## wurtzite BP [P63mc]
DFT-LDA results
average volume per atom: 11 Å^3/atom
experimental value: BP (F-43m): volume 11.77 Å³/atom (diffraction)